DFT results

Sb-site Ge (Ge_Sb) in Hf3W3Sb2 [R32, rhombohedral] (12.5% Ge) was studied in DFT (PBEsol), where its density of states within about 0.4 eV of the Fermi level equals 0.572 states/eV per atom.

Within PBE+D3, a neutral Li interstitial (Li_i) in wurtzite InN [P6_3mc, hexagonal] (36-atom cell, N-rich) (remark: doubtful: it includes the strain energy of another functional's geometry) is found to have a formation energy of -0.10 eV.

Within DFT (PBEsol), the (010) surface of IrPtSi2 [P21/m] (5.3 Å film) is found to have a mean distance to the nearest neighbour of 2.352 Å, a distance between the film's outermost nuclei of 3.422 Å and a shortest distance between two atoms of 2.317 Å.

Within PET-OMat-S (machine-learned potential), TiCrC2 [R-3m, rhombohedral] (remark: without LO-TO splitting) is found to have a highest zone-center phonon of 690 cm⁻¹.

Within DFT-LDA, an atomically thin sheet of SbGaSe2Te [R3m, rhombohedral] (1 layer) is found to have a cleavage energy of 0.35 J/m².

Within DFT (PBE), a neutral Ni-on-Mn antisite (Ni_Mn) in Li2MnNiO4 [I-4m2, tetragonal] (32-atom cell, from the pure elements) is found to have a formation energy of 2.37 eV.

HfNbCrN3 [P3m1] was studied in MACE-MPA-0 (machine-learned potential), where its bulk modulus equals 266 GPa.

Ga-site Zn (Zn_Ga) in CuAu-ordered InGaSb2 [P-4m2, tetragonal] (1 in 8) was studied in DFT (PBE), where its substitution energy equals 0.27 eV.

NbWSe4 [P-6m2, hexagonal] was studied in PBE+D3(BJ), where its lattice constant a equals 3.345 Å and its lattice constant c equals 12.64 Å.

Within DFT (PBEsol), Al2AsSb (11-20) [R3m, rhombohedral] (4.2 Å film) (remark: doubtful: it includes the strain energy of another functional's geometry) is found to have a surface energy of 0.56 J/m².

The (110) surface of rock-salt SrTe [Fm-3m] (18.7 Å film) was studied in r2SCAN+D4, where its electron affinity equals 2.54 eV. In the lab, SrTe (Fm-3m) shows an electron affinity of 2.4 eV (temperature dependence of conductivity and thermionic emission).

Within DFT (PBE), MgCdSe2 (11-20) [P3m1, trigonal] (6.5 Å film) is found to have a mean distance to the nearest neighbour of 2.568 Å, a distance between the film's outermost nuclei of 4.707 Å and a shortest distance between two atoms of 2.521 Å.

Within PBE+D3(BJ), S-site As (As_S) (site 4 of 4) in WMoS2Te2 [Pm, monoclinic] (12.5% As) is found to have a lattice constant a of 6.197 Å, a lattice constant b of 3.263 Å, a lattice constant c of 12.82 Å, a mean distance from the doped site to its 3 nearest neighbours of 2.614 Å and a change in volume per atom of -0.062 %.

Within r2SCAN meta-GGA, BAlAsSb (11-20) [R3m, rhombohedral] (5.8 Å film) is found to have a work function of 5.13 eV.

Within DFT (PBEsol), a film, in (0001) orientation, of Si3N4 (about 7 Å thick, with Sb for the outermost N) is found to have an ionization energy of 5.25 eV.

HfZrSi2O8 [I-4m2, tetragonal] was studied in PBE0@PBE, where its theoretical widest gap near the Fermi level equals 7.564 eV and its theoretical gap between filled and empty levels equals 7.564 eV.